Computed values

crystal	space group	method	result	experiment
A-site-ordered perovskite Mn$_4$Cu$_3$CaO$_{12}$	-	r²SCAN	unit-cell parameter a 7.215 angstrom	a = 7.241 Å (diffraction)
Ni$_2$PdCo$_7$	P3m1, No. 156	r²SCAN	unit-cell parameter a 2.519 angstrom; length of lattice vector c 20.35 angstrom	-